Crystal  Symmetry  lab value  Theory  Lattice constant a [Å]  Lattice constant c [Å]
Ti5Al2C3  R-3m  a = 3.064, c = 48.23 Å (powder, X-ray diffraction)  DFT-LDA  3.023  47.78